Calculated properties

Task: estimate the DFT-HSE06 result for AuCaGaIn (100) [C2/m] (10.4 Å film).
Answer: calculated bandgap 0.00 eV

Task: estimate the CAM-B3LYP result for OsTe4W2 [P-1] (remark: doubtful: the step to a band edge, which was taken from another method's bands, may not hold here).
Answer: calculated bandgap 3.11 eV

Q: What does DFT-r2SCAN give for AsMg2Ni3 (10-10) [P63/mmc] (4.3 Å film)?
A: The calculated bandgap is 0.00 eV.

Q: What does HSEsol give for Al2GaP3 (10-10) [P31m] (5.8 Å film)?
A: The calculated bandgap is 1.91 eV.

Task: estimate the DFT-PBEsol result for ilmenite NiO3Ti [R-3].
Answer: calculated bandgap 0.79 eV

Task: estimate the MS-B86bl result for Ni2SnY2 [P2/m].
Answer: calculated bandgap 0.00 eV

Q: What does MS1 give for Mg2Pd3Pt9Sc2 [I4/mmm]?
A: The calculated bandgap is 0.00 eV.

Q: What does DFT-HSE06 give for LaSeTeTl (11-20) [R3m] (4.5 Å film)?
A: The calculated bandgap is 2.79 eV.

Q: What does DFT-HSE06 give for Ge3SeTe2 (11-20) [P3m1] (8.2 Å film)?
A: The calculated bandgap is 1.22 eV.

Q: What does BLYP give for Mo2Ta2W3 (0001) [R-3m] (12.9 Å film)?
A: The calculated bandgap is 0.00 eV.

Task: estimate the LAK result for Ba2Ga2Ge2PbPt2Sn [C2].
Answer: calculated bandgap 0.00 eV

Task: estimate the HISS+SOC result for CaHfLa2O6 (010) [P21/c] (9.0 Å film).
Answer: calculated bandgap 5.04 eV

Q: What does GW (G0W0@r2SCAN) give for Bi2Te3 [R3m]?
A: The calculated bandgap is 0.71 eV.
Measurements on Bi2Te3 (R-3m) find a band gap of 0.13 eV (298 K).

Task: estimate the SG4 result for LaPdP [P63/mmc].
Answer: calculated bandgap 0.00 eV

Task: estimate the DFT-PBEsol result for OSeTh [P4/nmm].
Answer: calculated bandgap 0.59 eV
As measured, it has a band gap of 1.65 eV (single crystal, single-crystal optical absorption).

Task: estimate the HISS+SOC result for RuTa3W2 (101) [P4/mmm] (12.1 Å film).
Answer: calculated bandgap 0.00 eV